DFT results

hexagonal SbSeCl in P63mc, nanosheet, 2 monolayers / LDA (VWN) / theoretical minimum direct band gap 0.919 eV
cubic LaCrF6 in Fm-3m, (001) facet, 4.2 Å thin film / HSE12s / VBM depth below vacuum 8.36 eV
ScBiTe3, neutral Sc_Bi defect in a sheet, simulation box of 35 atoms / r2SCAN+D3(BJ)-ATM (remark: doubtful) / CBM depth below vacuum 4.62 eV
Pt2NiCu3 in I41/amd, (001) surface, 16.5 Å film / DFT-PBEsol / work function φ 5.38 eV
ilmenite-type ZnTiO3, Mo_Ti defect, substituted fraction x = 1/8 / hybrid DFT (HSE06) / theoretical largest E_g near the Fermi energy 2.340 eV / theoretical ε(lowest unoccupied) − ε(highest occupied) 1.707 eV / total spin magnetic moment of the cell 2 Bohr magnetons / largest atomic spin magnetic moment 1.613 Bohr magnetons [measured: undoped ZnTiO3 (R-3): band gap 3.1 eV]
trigonal Ni2AuInSb in P3m1, (11-20) facet, 8.5 Å thin film / r2SCAN-L / work function φ 4.51 eV
Ca2MnI6, nanosheet / DFT-PBEsol / VBM depth below vacuum 5.88 eV
triclinic Cu4Ge2Se5S in P1 / TM (remark: doubtful: it includes the strain energy of another functional's geometry) / ΔH_f -0.17 eV atom⁻¹
Al2PSb in I-42d, (110) surface, 4.1 Å film / HSE12 / VBM depth below vacuum 6.15 eV
cubic MoCr in Fd-3m, (311) facet, 3.6 Å thin film / DFT-PBEsol (remark: doubtful) / work function φ 4.29 eV
monoclinic CaWO4 in P2/c, (010) facet, 11.5 Å thin film / hybrid DFT (HSE06) / theoretical E_g 5.38 eV
tetragonal Zn2SiO4 in I-42d, Ag_Si defect, substituted fraction x = 1/8 / hybrid DFT (HSE06) / cell parameter a 7.053 Å / c lattice constant 6.560 Å / mean dopant-site bond length (CN = 4) 2.013 Å / relative change in volume per atom 2.046 %
tetragonal FeCo4Al5 in P4/mmm / DFT-PBEsol / theoretical E_g 0.00 eV
cubic ZrNbCo4 in F-43m, W_Zr defect, substituted fraction x = 1/4 / DFT (r2SCAN) / ΔE_sub 0.51 eV
tetragonal LiAlSe2 in I-42d, (110) facet, 6.2 Å thin film / DFT (LDA) / theoretical E_g 2.31 eV [measured: bulk LiAlSe2 (Pna21): band gap 3.6 eV (powder, optical band gap)]
rhombohedral Sr2CuO2At in R-3m / r2SCAN+rVV10 / theoretical largest E_g near the Fermi energy 2.662 eV / theoretical ε(lowest unoccupied) − ε(highest occupied) 2.662 eV
cubic BAs, Fe_B defect, substituted fraction x = 1/27 / hybrid DFT (HSE06) (remark: doubtful: it includes the strain energy of another functional's geometry) / ΔE_sub 3.07 eV
orthorhombic Ca5TaN4F2 in Amm2 / DFT (r2SCAN) (remark: doubtful: a missing or small moment may come from starting with too little spin, or none) / density of states within about 0.4 eV of the Fermi energy 0.197 states/eV per atom
Sr2AgBi in Fm-3m, (110) surface, 8.4 Å film / DFT-PBEsol / γ_surf 0.56 J m⁻²
ZnAl2Te4 in P-42m, In substituting for Al, 1 in 8 / vdW-DF-cx (remark: doubtful: it includes the strain energy of another functional's geometry) / ΔE_sub 0.39 eV
HfSnPtSe6 in Cm, sheet, 1 layer / rVV10 / cleaving energy 0.41 J m⁻²
LaIrRhO6 in P312 / DFT (r2SCAN) (remark: not the ground state) / net magnetization 0.33 μ_B/atom
rhombohedral VZn3Ga3 in R-3m, Li_Zn defect, substituted fraction x = 1/12 / DFT-PBEsol / density of states within about 0.4 eV of the Fermi energy 0.272 states/eV per atom
tetragonal WNi4 in I4/m, Mo_W defect, Mo doping level: 25% / hybrid DFT (HSE06) / density of states within about 0.4 eV of the Fermi energy 0.548 states/eV per atom